Simulation summary

Al₃NiN (space group Pm3̄m)
functional: DFT (PBEsol)
density: 4.352 g/cm^3
mean nearest-neighbour (NN) spacing: 2.103 Å
length of lattice vector a: 3.885 Å
mean Al-site bond distance (CN = 2): 1.942 Å

Ge₅C₃ (space group P4̄3m)
functional: DFT (PBEsol)
density: 5.741 g/cm^3
mean nearest-neighbour (NN) spacing: 2.086 Å
length of lattice vector a: 4.869 Å
mean C-site bond distance (CN = 4): 2.060 Å

CaTe₂ (space group Pa3̄)
functional: DFT (PBE)
density: 4.462 g/cm^3
mean nearest-neighbour (NN) spacing: 2.932 Å
length of lattice vector a: 7.603 Å
mean Ca-site bond distance (CN = 6): 3.205 Å

BaSr₂Sn₃O₉ (space group P3̄m1)
functional: DFT (PBE)
density: 6.385 g/cm^3
mean nearest-neighbour (NN) spacing: 2.223 Å
length of lattice vector a: 5.842 Å
c lattice constant: 7.150 Å
mean Sn-site bond distance (CN = 6): 2.065 Å

V3MoO6 (space group R3)
functional: DFT (PBEsol)
density: 5.918 g/cm^3
mean nearest-neighbour (NN) spacing: 1.949 Å
length of lattice vector a: 4.756 Å
c lattice constant: 14.82 Å
mean V-site bond distance (CN = 6): 1.990 Å

wurtzite AlN (space group P63mc)
functional: DFT-LDA
density: 3.313 g/cm^3
mean nearest-neighbour (NN) spacing: 1.880 Å
length of lattice vector a: 3.095 Å
c lattice constant: 4.953 Å
mean Al-site bond distance (CN = 4): 1.883 Å
measured: density 3.25 g/cm³ (ceramic), a = 3.112, c = 4.98 Å

SnCSi (space group Cm)
functional: DFT (PBE)
density: 4.733 g/cm^3
mean nearest-neighbour (NN) spacing: 2.056 Å
length of lattice vector a: 11.18 Å
unit-cell edge length b: 3.236 Å
c lattice constant: 6.445 Å
∠(a, c) of the conventional cell: 107.2 degrees

ordered GeS₀.₂₅Se₁.₇₅ (space group P3m1)
functional: rev-vdW-DF2
density: 5.365 g/cm^3
mean nearest-neighbour (NN) spacing: 2.566 Å
length of lattice vector a: 3.596 Å
c lattice constant: 24.19 Å
mean Ge-site bond distance (CN = 6): 2.570 Å

SbB₃N₄ (space group Amm2)
functional: rVV10
density: 3.211 g/cm^3
mean nearest-neighbour (NN) spacing: 1.516 Å
length of lattice vector a: 2.665 Å
unit-cell edge length b: 13.38 Å
c lattice constant: 12.19 Å
mean Sb-site bond distance (CN = 3): 2.183 Å

RbZn2BO3Br2 (space group R32)
functional: r2SCAN meta-GGA
density: 3.412 g/cm^3
mean nearest-neighbour (NN) spacing: 1.958 Å
length of lattice vector a: 4.996 Å
c lattice constant: 29.37 Å
average distance from the Br site to its first coordination shell: 2.402 Å
measured: a = 4.982, c = 29.2 Å (single crystal, 293 K, single-crystal X-ray diffraction)

AgNaF₂ (space group R3̄m)
functional: DFT (PBEsol)
density: 5.277 g/cm^3
mean nearest-neighbour (NN) spacing: 2.328 Å
length of lattice vector a: 3.241 Å
c lattice constant: 17.52 Å
mean F-site bond distance (CN = 6): 2.377 Å

Ge₂C₃ (space group R3̄m)
functional: r2SCAN meta-GGA
density: 5.529 g/cm^3
mean nearest-neighbour (NN) spacing: 1.769 Å
length of lattice vector a: 3.129 Å
c lattice constant: 38.52 Å
mean C-site bond distance (CN = 4): 1.860 Å

SbBAs₂ (space group P3m1)
functional: rev-vdW-DF2
density: 5.202 g/cm^3
mean nearest-neighbour (NN) spacing: 2.318 Å
length of lattice vector a: 3.519 Å
average distance from the As site to its first coordination shell: 2.292 Å

SnSiO4 (space group F-43m)
functional: DFT (PBE)
density: 2.559 g/cm^3
mean nearest-neighbour (NN) spacing: 1.671 Å

FePtCo6 (space group P4/mmm)
functional: DFT (PBEsol)
density: 11.24 g/cm^3
mean nearest-neighbour (NN) spacing: 2.477 Å
length of lattice vector a: 3.548 Å
c lattice constant: 7.094 Å
mean Co-site bond distance (CN = 12): 2.509 Å

potassium hexachloropalladate(IV) (space group Fm3̄m)
functional: DFT (PBE)
density: 2.675 g/cm^3
mean nearest-neighbour (NN) spacing: 2.603 Å
length of lattice vector a: 9.956 Å
mean K-site bond distance (CN = 12): 3.523 Å
measured: a = 9.74 Å (K2PtCl6 type)

beta-AlCo
functional: DFT (PBE)
density: 6.156 g/cm^3
mean nearest-neighbour (NN) spacing: 2.469 Å
length of lattice vector a: 2.851 Å
mean Al-site bond distance (CN = 8): 2.469 Å
measured: density 6.07 g/cm³ (pycnometric), a = 2.854 Å (β)

AlB₅As₆ (space group P6̄2m)
functional: rVV10
density: 3.571 g/cm^3
mean nearest-neighbour (NN) spacing: 2.013 Å
length of lattice vector a: 6.116 Å
c lattice constant: 7.617 Å
average distance from the As site to its first coordination shell: 1.995 Å

Sn₂PbP₂ (space group P4̄m2)
functional: DFT (PBE)
density: 6.593 g/cm^3
mean nearest-neighbour (NN) spacing: 2.833 Å
length of lattice vector a: 3.998 Å
c lattice constant: 7.981 Å
mean Sn-site bond distance (CN = 5): 2.821 Å

BaAl₂ZrO₆ (space group P4/mmm)
functional: DFT (PBE)
density: 5.816 g/cm^3
mean nearest-neighbour (NN) spacing: 2.019 Å
length of lattice vector a: 3.783 Å
c lattice constant: 7.551 Å
mean Zr-site bond distance (CN = 12): 2.542 Å

CaSnO2 (space group P4mm)
functional: rev-vdW-DF2
density: 4.521 g/cm^3
mean nearest-neighbour (NN) spacing: 2.216 Å
length of lattice vector a: 3.971 Å
c lattice constant: 4.443 Å
mean Ca-site bond distance (CN = 4): 2.263 Å

AgCuPtSn (space group F4̄3m)
functional: DFT (PBE)
density: 11.98 g/cm^3
mean nearest-neighbour (NN) spacing: 2.795 Å
length of lattice vector a: 6.455 Å
mean Pt-site bond distance (CN = 8): 2.795 Å

Ru₃Ni₂ (space group P4/mmm)
functional: DFT (PBE)
density: 10.99 g/cm^3
mean nearest-neighbour (NN) spacing: 2.600 Å
length of lattice vector a: 2.631 Å
c lattice constant: 18.36 Å
mean Ru-site bond distance (CN = 12): 2.627 Å

C₃Si (space group P4̄m2)
functional: r2SCAN meta-GGA
density: 3.328 g/cm^3
mean nearest-neighbour (NN) spacing: 1.693 Å
length of lattice vector a: 2.797 Å
c lattice constant: 4.088 Å
mean C-site bond distance (CN = 4): 1.708 Å

B₂NAs (space group C2/m)
functional: rev-vdW-DF2
density: 4.196 g/cm^3
mean nearest-neighbour (NN) spacing: 1.634 Å
length of lattice vector a: 13.08 Å
unit-cell edge length b: 2.615 Å
c lattice constant: 5.370 Å
∠(a, c) of the conventional cell: 107.7 degrees

Al₂AsN (space group P4̄m2)
functional: r2SCAN meta-GGA
density: 3.803 g/cm^3
mean nearest-neighbour (NN) spacing: 2.088 Å
length of lattice vector a: 3.533 Å
c lattice constant: 4.999 Å
mean N-site bond distance (CN = 4): 1.996 Å

cubic K2ReBr6 (space group Fm-3m)
functional: DFT (PBE)
remark: not the ground state
density: 4.094 g/cm^3
mean nearest-neighbour (NN) spacing: 2.806 Å
length of lattice vector a: 10.65 Å
average distance from the Br site to its first coordination shell: 2.532 Å
measured: density 4.4 g/cm³ (J1_1 type, X-ray density), a = 10.385 Å (K2PtCl6 type)

YSc₂In₂N₅ (space group Cmcm)
functional: r2SCAN meta-GGA
density: 6.280 g/cm^3
mean nearest-neighbour (NN) spacing: 2.280 Å
length of lattice vector a: 4.662 Å
unit-cell edge length b: 23.25 Å
c lattice constant: 4.668 Å

Ta₂VCN₂ (space group Amm2)
functional: DFT-LDA
density: 11.72 g/cm^3
mean nearest-neighbour (NN) spacing: 1.982 Å
length of lattice vector a: 2.860 Å
unit-cell edge length b: 8.906 Å
c lattice constant: 5.037 Å
mean V-site bond distance (CN = 3): 1.905 Å

ordered Hf₀.₅Zr₀.₅Ge (space group P4/mmm)
functional: DFT (PBE)
density: 8.485 g/cm^3
mean nearest-neighbour (NN) spacing: 2.728 Å
length of lattice vector a: 3.858 Å
c lattice constant: 5.455 Å
mean Ge-site bond distance (CN = 6): 2.728 Å

FeCoNiPb (space group F4̄3m)
functional: DFT (PBE)
density: 11.04 g/cm^3
mean nearest-neighbour (NN) spacing: 2.649 Å
length of lattice vector a: 6.118 Å
mean Ni-site bond distance (CN = 8): 2.649 Å

CaCdCo4O8 (space group F-43m), -1% biaxial strain in the (001) plane
functional: DFT (PBE)
density: 5.672 g/cm^3
mean nearest-neighbour (NN) spacing: 1.971 Å
minimum distance from Co to its nearest neighbors: 1.934 Å
maximum distance from Co to its first-shell neighbors: 1.967 Å
out-of-plane strain normal to (001): 1.552 %